AlVO4 [F-43m], at 6 GPa by G0W0+BSE -> binding energy of the lowest direct exciton 2.816 eV, energy of the lowest bright exciton 4.478 eV, refractive index at 589 nm with excitons 1.597
SiH3I [Pmn21], on the lattice of SiH3Br by HSE06+BSE -> binding energy of the lowest direct exciton 0.974 eV, energy of the lowest bright exciton 3.732 eV, refractive index at 589 nm with excitons 2.016
ZrSiO4 [I41/amd], +4.5% biaxial strain in the (110) plane, other dimensions held by HSE06+BSE -> binding energy of the lowest direct exciton 0.852 eV, energy of the lowest bright exciton 5.238 eV, refractive index at 589 nm with excitons 2.074 [measured: unstrained ZrSiO4 (zircon, I41/amd): refractive index = 2 (rounded to one decimal, opacifier crystals in glaze)]
BaLa2O6Sn [R3, #146], -1.5% uniaxial strain parallel to [0001] by HSE06+BSE (remark: doubtful) -> binding energy of the lowest direct exciton 0.496 eV, refractive index at 589 nm with excitons 2.084
InLuNb2O8 [Cm, #8] by HSE06+BSE (remark: doubtful) -> binding energy of the lowest direct exciton 1.277 eV, energy of the lowest bright exciton 4.372 eV, refractive index at 589 nm with excitons 2.090
CaMgO2 [R3m, #160], pressure: 4 GPa by HSE06+BSE -> binding energy of the lowest direct exciton 0.719 eV, energy of the lowest bright exciton 4.389 eV, refractive index at 589 nm with excitons 1.866
Nb2O7Pb2 [C2/m, #12] by G0W0+BSE -> binding energy of the lowest direct exciton 0.504 eV, energy of the lowest bright exciton 3.982 eV, refractive index at 589 nm with excitons 2.365
HfLa2MgO6 [R-3, #148] by HSE06+BSE (remark: doubtful) -> binding energy of the lowest direct exciton 0.675 eV, energy of the lowest bright exciton 5.743 eV, refractive index at 589 nm with excitons 2.127
Br4K2NaTl [Cmmm, #65] by HSE06+BSE -> binding energy of the lowest direct exciton 0.941 eV, energy of the lowest bright exciton 3.708 eV, refractive index at 589 nm with excitons 2.007
Na2LiInBr6 [R3] by HSE06+BSE -> binding energy of the lowest direct exciton 1.218 eV, energy of the lowest bright exciton 3.214 eV, refractive index at 589 nm with excitons 2.021
Ba2Br2MgS2 [I4/mmm, #139], (100) plane strained biaxially by +2% by HSE06+BSE -> binding energy of the lowest direct exciton 0.511 eV, refractive index at 589 nm with excitons 2.169
O7Sc2Ti2 [C2/m, #12] by HSE06+BSE -> binding energy of the lowest direct exciton 1.152 eV, energy of the lowest bright exciton 4.423 eV, refractive index at 589 nm with excitons 2.190
Ba2O7P2 [C2/m, #12], fixed Sr2P2O7 cell by HSE06+BSE -> binding energy of the lowest direct exciton 0.923 eV, energy of the lowest bright exciton 5.812 eV, refractive index at 589 nm with excitons 1.792
B2Na2O6Zr [R-3m, #166] by HSE06+BSE -> binding energy of the lowest direct exciton 0.890 eV, refractive index at 589 nm with excitons 1.859
anatase O2Ti, +2% equibiaxial strain in (100), other strain components zero by HSE06+BSE -> binding energy of the lowest direct exciton 0.341 eV, energy of the lowest bright exciton 3.524 eV, refractive index at 589 nm with excitons 2.580 [measured: O2Ti (I41/amd): exciton binding = 0.18 eV (for the direct exciton, relative to the direct gap, at 20 K, by photoemission and ellipsometry, on an n-doped single crystal); unstrained O2Ti (anatase, I41/amd): refractive index = 2.5]
C3BrN [P21/m] by HSE06+BSE -> binding energy of the lowest direct exciton 2.542 eV